crystal  space group  case  experiment  theory  remark  result
SnSiSSe3  -  sheet, on the lattice of SnGeSSe3  -  PW91  doubtful  ionization energy 6.11 eV
monoclinic AlTaP2Cl2  P2/m  -  -  r2SCAN+rVV10  -  theoretical energy gap 0.00 eV
rhombohedral Sc6InN7  R-3m  at a pressure of 6 GPa  -  PBEsol  -  cell volume per atom 11.1 A^3/atom
monoclinic In2Ga3AlAs6  Cm  ε_[100] = +2%, uniaxial  -  PBEsol  -  lattice constant a 13.90 Å; unit-cell edge length b 4.094 Å; lattice parameter c 11.59 Å; density 5.114 g/cm3; mean nearest-neighbor separation 2.490 Å; d_min(As–first shell) 2.437 Å
monoclinic GaAl2B2N5  Cm  -  -  LDA  -  electron effective mass m* 0.41 m_0
wurtzite ZnO  -  -2.4% isotropic strain within the (0001) plane  -  PBEsol  -  average of the two in-plane principal stresses (tension taken as positive) -5.312 GPa
orthorhombic Ta2Nb2C2TeS  Pmm2  ε_[010] = +1%, uniaxial  -  revPBE  -  near-Fermi-level density of states (DOS, window half-width ≈ 0.2 eV) 0.363 states/eV per atom; strain-induced change in total energy 1.250 meV per atom; σ_uniaxial (tensile > 0) 2.700 GPa
trigonal CaTiO2Te  P3m1  +2.25% shear, axes [0001] and [1-100]  -  r2SCAN  -  near-Fermi-level density of states (DOS, window half-width ≈ 0.2 eV) 0.144 states/eV per atom; strain-induced change in total energy 1.284 meV per atom; shearing stress 1.085 GPa
w-BN  P63mc  ε_[0001] = +1%, uniaxial  BN (hexagonal (layered), P63/mmc): smallest direct gap = 6.42 eV (film, 300 K, photocurrent excitation spectroscopy)  PBE  -  theoretical direct band gap 8.258 eV
orthorhombic Mg4NdNi  Cmmm  -  -  PBE  -  lattice constant a 13.48 Å; unit-cell edge length b 20.15 Å; lattice parameter c 3.939 Å
osbornite (TiN)  -  ε_[001] = -0.5%, uniaxial  unstrained TiN (Fm-3m): volume = 9.49 Å³/atom (diffraction)  MEAM (force field)  -  cell volume per atom 9.6 A^3/atom
monoclinic Fe3CoNi8  P2/m  ε_[001] = +2.25%, uniaxial  -  MACE-MPA-0 (machine-learned potential)  -  cell volume per atom 11.3 A^3/atom